Computed values

Formula & Space group & System & Theory & Remark & Result & experiment \\
\hline
monoclinic LiMgScWN4 & Pc, no. 7 & - & HSE & - & theoretical least direct gap 3.61 eV; theoretical band gap with spin-orbit coupling 3.22 eV & - \\
orthorhombic Mg3BiSb5 (magnesium bismuth antimonide) & I2_12_12_1, no. 24 & temperature: 900, bands: hse06, doping: 19 & r²SCAN's bands fitted to HSE06's (with spin-orbit coupling) & - & band gap of the bands used, in HSE06 with spin-orbit coupling, negative for an overlap 1.09 eV & - \\
trigonal Sr2EuMgSi2O8 & P-3, no. 147 & - & r²SCAN & the magnetic order is undecided & largest atomic moment 6.86 μB; magnetisation 0.46 T; lead of parallel spins over the best other order 0.0 meV per magnetic atom & - \\
BeGa2O4 & R-3 & - & HSE & - & theoretical band gap 4.96 eV & - \\
Li4Y2Zr3N7 & P-3m1 & - & r²SCAN & - & net magnetic moment 0.00 μB/atom & - \\
La5Bi2Th3SbO8Te & P4mm & temperature: 300 & Boltzmann equation in r²SCAN & - & mean lattice thermal conductivity at 300 K by the Boltzmann equation in r2SCAN 5.31 W/(m K); lattice thermal conductivity in r2SCAN at 300 K in the worst direction 1.33 W/(m K); ratio of the lattice thermal conductivity in r2SCAN at 300 K in the best direction to that in the worst 5.5; mean width of the phonons, as a share of their frequency, in r2SCAN at 300 K 1.7 %; share of the lattice thermal conductivity that is tunnelling between modes at 300 K by the Boltzmann equation in r2SCAN 4.24 % & - \\
tetragonal copper aluminum oxide & I-4m2, no. 119 & - & r²SCAN & - & bulk modulus 133 GPa & CuAlO2 (R-3m): bulk modulus 200 GPa (high-pressure X-ray diffraction) \\
hexagonal ErCuO2 (erbium copper oxide) & P6_3/mmc, no. 194 & - & r²SCAN+U & - & highest vibration at Γ, without the longitudinal shift 734 cm⁻¹; share of the strongest infrared line in the strength of all 62 %; strength of the strongest infrared line 1304 km/mol per formula unit; strength per volume of all the infrared lines 35.13 km/mol per Å³; frequency of the strongest infrared line 320 cm⁻¹ & - \\
tetragonal CuAuGa2Te4 (copper gold gallium telluride) & I-4, no. 82 & - & r²SCAN & - & density 6.60 g/cm³; energy above competing phases 17 meV/atom; cohesive energy 3.06 eV/atom & - \\
tetragonal tungsten digermanide & I4/mmm, no. 139 & - & r²SCAN & - & root-mean-square Fermi velocity 5.21 10⁵ m/s; plasma frequency along a 2.64 eV; plasma frequency along b 2.64 eV; plasma frequency along c 3.39 eV & - \\
BaZn2P2 & P-3m1 & carriers: electrons & PBEsol, with HSE06's band energies & - & electron mobility from full matrix elements, along the best axis 87 cm²/(V s); electron mobility in the basal plane, where the crystal is tetragonal, trigonal or hexagonal 87 cm²/(V s); electron mobility along c, where the crystal is tetragonal, trigonal or hexagonal 22 cm²/(V s); weighted electron mobility, the mobility times the density-of-states mass to the power 3/2 200 cm²/(V s); momentum relaxation time of electrons 17 fs; size of the Seebeck coefficient with 10¹⁸ electrons per cm³, by that model 550 μV/K & - \\
monoclinic Y2Zr3Pt6Sb6 (yttrium zirconium platinum antimonide) & Cm, no. 8 & - & an independent-particle absorption spectrum (r²SCAN, shifted to HSE06's gap) & - & theoretical height of the onset of absorption above the band gap 0.48 eV; birefringence at 589 nm 0.562; refractive index at 589 nm 4.73 & - \\
monoclinic MgZr2N3 (magnesium zirconium nitride) & C2/c, no. 15 & wavelength: 555, thickness: 200 & GGA-PBEsol & - & least plasma energy over polarisations 4.39 eV; ratio of the second-greatest to the greatest of the three principal plasma energies 1; width of the clear window above the lowest plasmon 0.42 eV; reflectance at 555 nm 17 %; plasmonic quality −ε1/ε2 at 555 nm 0.00; lightness L* 50 & - \\
η-phase Zr3V3O & - & - & r²SCAN & - & bulk modulus 136 GPa & - \\
rhombohedral BaPbHf2(BO3)4 & R32, no. 155 & - & r²SCAN & - & lattice thermal conductivity in r2SCAN at 300 K in the best direction 1.92 W/(m K) & - \\
CrAlP & I4mm & - & DD-r²SCANH & - & theoretical band gap 0.30 eV & - \\
orthorhombic bismuth titanate & Aea2, no. 41 & - & HSE06, on the structure from r²SCAN+rVV10 & - & electronic permittivity in HSE06 5.84 & - \\
(110)-oriented cubic tin monoxide surface & P2_13, no. 198 & - & r²SCAN & - & surface energy 0.43 J/m2 & - \\
stannite copper zinc germanium sulfide & - & - & r²SCAN's bands fitted to HSE06's (with spin-orbit coupling) & - & band gap of the bands used, in HSE06 with spin-orbit coupling 1.70 eV & - \\
trigonal In2GaSiS3 & P-3m1, no. 164 & - & r²SCAN with independent particles and HSE06's gap & - & spread of the onset of absorption between polarisations 1.34 eV; electronic permittivity by independent particles 7.17; limiting solar efficiency of a film 500 nm thick 23.5 %; absorption coefficient at 589 nm 1.65 per μm & - \\
(001)-oriented monoclinic Si3As surface & C2/m, no. 12 & - & r²SCAN & - & work function 4.79 eV & - \\
CuTe & P-3m1 & - & r²SCAN+D4 & - & net magnetic moment 0.00 μB/atom & - \\
Ni2V2O7 & C2/m & - & r²SCAN+U & - & shear modulus 49 GPa; Young's modulus 132 GPa & - \\
B2O3 & P3121 & temperature: 300 & Boltzmann equation in PET-MAD, on a structure that the potential relaxed and DFT didn't & - & share of the lattice thermal conductivity that is tunnelling between modes at 300 K by the Boltzmann equation in a learned potential 5.03 %; share of the heat-carrying phonons' scattering that is by four-phonon collisions at 300 K by the Boltzmann equation in a learned potential 11.2 %; free path beyond which half of the heat is carried at 300 K by the Boltzmann equation in a learned potential 12.9 nm; lattice thermal conductivity along a at 300 K by the Boltzmann equation in a learned potential 9.74 W/(m K); lattice thermal conductivity along b at 300 K by the Boltzmann equation in a learned potential 9.74 W/(m K); lattice thermal conductivity along c at 300 K by the Boltzmann equation in a learned potential 5.00 W/(m K) & B2O3 (amorphous): thermal conductivity 0.58 W/(m K) (300 K) \\